Simulation summary

[BEEF-vdW] NiAg8 in I4/mmm: DOS within ~0.2 eV of E_F = 0.347 states/eV per atom
[HSE06] Ti4GaSiC2 in P-6m2, No. 187: DOS within ~0.2 eV of E_F = 0.275 states/eV per atom
[r2SCAN+D3(BJ)] HfSeTe in C2, No. 5: DOS within ~0.2 eV of E_F = 0.090 states/eV per atom
[LDA] Pb2CdSeTe2 in I4/mmm: DOS within ~0.2 eV of E_F = 0.121 states/eV per atom
[PBEsol] ScNb4Fe5 in P4/mmm, +1.2% uniaxial strain along [100]: DOS within ~0.2 eV of E_F = 0.829 states/eV per atom, spin polarisation in the vicinity of the Fermi level = 62.76 %, highest spin magnetic moment among all atomic sites = 1.169 μB, energy difference ΔE with respect to the unstrained lattice = 1.020 meV per atom, uniaxial tensile stress (negative in compression) = 2.354 GPa
[PBEsol] triiron nitride in P-6m2, No. 187: DOS within ~0.2 eV of E_F = 1.217 states/eV per atom, average electron speed at the Fermi level = 2.075 10⁵ m/s, spin polarisation in the vicinity of the Fermi level = 37.19 %, highest spin magnetic moment among all atomic sites = 2.082 μB, Hill-averaged shear modulus G_H = 122.0 GPa, E_VRH = 313.9 GPa; vs measured: Fe3N (P6322): ordered moment 2.2 μB (powder, for Fe, 4.2 K, time-of-flight neutron diffraction); Fe3N (ε, P6322): shear modulus 78 GPa, Young's modulus 203 GPa
[r2SCAN] NbOF2 in P4/mmm, No. 123: DOS within ~0.2 eV of E_F = 0.476 states/eV per atom, average electron speed at the Fermi level = 4.237 10⁵ m/s, Hill-averaged shear modulus G_H = 55.48 GPa, E_VRH = 147.5 GPa, C11 = 310.2 GPa, C12 = 24.91 GPa
[WC] Rb3CrTe4 in I-43m, -0.5% biaxial strain in the (001) plane: DOS within ~0.2 eV of E_F = 0.569 states/eV per atom, spin polarisation in the vicinity of the Fermi level = 98.39 %, highest spin magnetic moment among all atomic sites = 1.888 μB
[r2SCAN] Ti5TeS3 in Cm, No. 8: DOS within ~0.2 eV of E_F = 0.733 states/eV per atom
[HSE06] UPt2Sn intermetallic in P63/mmc, No. 194, +2.4% biaxial strain parallel to (0001): DOS within ~0.2 eV of E_F = 0.625 states/eV per atom, spin polarisation in the vicinity of the Fermi level = 10.43 %, highest spin magnetic moment among all atomic sites = 1.983 μB
[HSE06] TaMoSi2C4 in P3m1, No. 156: DOS within ~0.2 eV of E_F = 0.287 states/eV per atom
[optB86b-vdW] Pd4SiGe3 in Pmm2: DOS within ~0.2 eV of E_F = 0.738 states/eV per atom
[optPBE-vdW] scandium oxide (Sc4O) in Cmce, No. 64, sheared by +3.6% between the [001] and [010] axes: DOS within ~0.2 eV of E_F = 1.668 states/eV per atom
[LDA (VWN)] rubidium praseodymium selenide (RbPrSe2) in R-3m, No. 166 (remark: doubtful): DOS within ~0.2 eV of E_F = 3.430 states/eV per atom
[WC] MnPt6In intermetallic in P4/mmm, No. 123, sheared by +5.4% between the [110] and [001] axes: DOS within ~0.2 eV of E_F = 0.777 states/eV per atom, spin polarisation in the vicinity of the Fermi level = 14.33 %, highest spin magnetic moment among all atomic sites = 3.592 μB
[LAK] tetragonal diiron boride: DOS within ~0.2 eV of E_F = 0.439 states/eV per atom, spin polarisation in the vicinity of the Fermi level = -45.54 %, highest spin magnetic moment among all atomic sites = 2.578 μB; vs measured: ordered moment 1.9 μB (tetragonal CuAl2-type, for Fe)
[PBEsol] ScTiCoZn intermetallic in P4mm, No. 99, constrained to the ScZrCoZn lattice: DOS within ~0.2 eV of E_F = 0.945 states/eV per atom, average electron speed at the Fermi level = 2.477 10⁵ m/s, spin polarisation in the vicinity of the Fermi level = -6.56 %, highest spin magnetic moment among all atomic sites = 0.246 μB
[r2SCAN-L] ReCo2Ge in Fm-3m: DOS within ~0.2 eV of E_F = 0.861 states/eV per atom, average electron speed at the Fermi level = 2.426 10⁵ m/s, spin polarisation in the vicinity of the Fermi level = -23.29 %, highest spin magnetic moment among all atomic sites = 1.771 μB
[PBEsol] Cd3Sn2Se2Te3 in C2/m, No. 12, +1.5% biaxial (001) strain at constant perpendicular cell length: DOS within ~0.2 eV of E_F = 0.147 states/eV per atom, energy difference ΔE with respect to the unstrained lattice = 3.919 meV per atom, avg. in-plane stress (+ = tension) = 1.566 GPa
[HSE06] LiS8 in Cm, at 1.5 GPa: DOS within ~0.2 eV of E_F = 0.137 states/eV per atom
[PBEsol] TiNiCu2 intermetallic in F-43m, No. 216: DOS within ~0.2 eV of E_F = 0.845 states/eV per atom, average electron speed at the Fermi level = 3.300 10⁵ m/s, Hill-averaged shear modulus G_H = 36.81 GPa, E_VRH = 103.2 GPa, energy difference ΔE with respect to the P4/nmm phase = 27.68 meV per atom, polycrystalline Poisson's ratio ν (Hill average) = 0.402
[PBEsol] TaPt5 intermetallic in P-62m, No. 189: DOS within ~0.2 eV of E_F = 0.700 states/eV per atom
[PBEsol] PbSiGe2 in Pmm2, No. 25, +0.75% biaxial strain parallel to (001): DOS within ~0.2 eV of E_F = 0.125 states/eV per atom, energy difference ΔE with respect to the unstrained lattice = 0.837 meV per atom, avg. in-plane stress (+ = tension) = 0.658 GPa
[PBEsol] MoRu5 intermetallic in Cmmm, No. 65: DOS within ~0.2 eV of E_F = 1.086 states/eV per atom